Computed values

| formula | space group | system | experiment | theory | remark | result |
|---|---|---|---|---|---|---|
| tetragonal Cd3 O8 Sn5 | P4mm | - | - | PBE+D3(BJ) | - | lattice constant a 4.042 Å; lattice constant c 17.23 Å; density 6.247 g/cm³; mean distance to the nearest neighbour 2.240 Å |
| trigonal As2 Ba1 Hg1 Sr1 | P3m1 | - | - | DFT-PBEsol | - | lattice constant a 4.604 Å; lattice constant c 8.108 Å; density 6.418 g/cm³; mean distance to the nearest neighbour 2.984 Å; shortest distance from Sr to its first shell of neighbours 3.044 Å; longest distance from Sr to its first shell of neighbours 3.625 Å |
| tetragonal Co2 Fe5 Ni2 Pt1 | P4mm | - | - | DFT (LDA) | doubtful: it includes the strain energy of another functional's geometry | energy of formation 0.06 eV per atom |
| Be3B2O6 | P42/mnm | - | - | HSE06@PBE | - | calculated smallest direct gap 9.935 eV |
| trigonal In1 S3 Zr2 | P-3m1 | lattice fixed to that of Zr2InSe3 | - | DFT-PBE | - | calculated band gap 0.00 eV |
| L21 TmCu2In | - | - | volume = 17.25 Å³/atom (diffraction) | DFT (r2SCAN) | - | volume 17.7 Å³ per atom |
| rhombohedral Pb5 Si1 Sn2 | R3m | - | - | PET-OMAD-S (machine-learned potential) | - | bulk modulus 33 GPa |
| monoclinic Li2 Nb1 O6 Ta1 | C2 | uniaxial [010] strain of +1% | - | DFT-PBEsol | - | calculated smallest direct gap 3.824 eV |